Calculated properties

LDA predicts that HgCu2O4 (I4_1/amd, #141) (remark: doubtful) has a heat of formation of -0.67 eV/atom. r2SCAN+rVV10 predicts that WMoS4 (R3m) (remark: doubtful: it includes the strain energy of another functional's geometry) has a heat of formation of -1.01 eV/atom. PET-MAD-S 1.6 (machine-learned potential) gives zinc blende ZnSe (remark: doubtful: it includes the strain energy of another functional's geometry) a heat of formation of -0.87 eV/atom. Experiment gives ZnSe (F-43m) a formation enthalpy of -38 kcal/mol (298 K). TPSS gives IrCuAl4 (P4/mmm) (remark: doubtful: it includes the strain energy of another functional's geometry) a heat of formation of -0.30 eV/atom. SevenNet-l3i5 (machine-learned potential) gives CaRu2HfO6 (R32) a heat of formation of -1.85 eV/atom. MACE-MPA-0 (machine-learned potential) predicts that NbLaSr2O6 (Pmm2, #25) has a heat of formation of -3.04 eV/atom. PET-MAD-S 1.6 (machine-learned potential) gives MgPbSSe (R3m, #160) (remark: doubtful: it includes the strain energy of another functional's geometry) a heat of formation of -0.98 eV/atom. GGA-PBEsol predicts that AlGaNSb (P3m1, #156) has a heat of formation of -0.13 eV/atom. LDA predicts that Nb3TaSe8 (P2/m, #10) has a heat of formation of -0.70 eV/atom. GGA-PBEsol gives Ga2AsSb (P3m1, #156) a heat of formation of -0.17 eV/atom. GGA-PBE gives YSc3GaN5 (R3m) a heat of formation of -1.41 eV/atom. PET-OMat-S (machine-learned potential) predicts that Ni5Pd4Fe2Mn (P4mm, #99) has a heat of formation of -0.09 eV/atom. PET-MAD-S 1.6 (machine-learned potential) gives GaMo (P2_13, #198) a heat of formation of 0.02 eV/atom. GGA-PBE gives SnHfPb2O6 (P4/mmm, #123) (remark: doubtful: it includes the strain energy of another functional's geometry) a heat of formation of -1.91 eV/atom. PBE+D2 predicts that FeSnGe (Ima2, #46) (spins ferromagnetic) (remark: doubtful: it includes the strain energy of another functional's geometry) has a heat of formation of -0.02 eV/atom. WC gives PbZnS2 (R-3m, #166) a heat of formation of -0.66 eV/atom. LDA gives Al3Pt2 (P-3m1, #164) (remark: doubtful: it includes the strain energy of another functional's geometry) a heat of formation of -1.00 eV/atom. Measurements on Al3Pt2 (P-3m1) find a formation enthalpy of -475 kJ/mol (quoted from the de Boer and Pretorius compilations). GGA-PBE gives VAl3O6 (R3) (remark: doubtful: it includes the strain energy of another functional's geometry) a heat of formation of -2.78 eV/atom. GGA-PBE gives AlNi2Sb (Pmn2_1, #31) a heat of formation of -0.32 eV/atom. PET-OMat-S (machine-learned potential) gives PbSnSi3Ge5 (P1, #1) a heat of formation of 0.11 eV/atom. BLYP predicts that CoRu (R-3m, #166) (remark: not the ground state; doubtful: it includes the strain energy of another functional's geometry) has a heat of formation of 0.28 eV/atom. r²SCAN gives Ti2HF (P-4m2) (remark: doubtful: it includes the strain energy of another functional's geometry) a heat of formation of -1.22 eV/atom. optB88-vdW predicts that AlGaN2 (Cm, #8) (Cm order with 56% unlike pairs) (remark: doubtful: it includes the strain energy of another functional's geometry) has a heat of formation of -1.13 eV/atom. GGA-PBE predicts that H2PbCo2As2O10 (C2/m, #12) has a heat of formation of -1.11 eV/atom.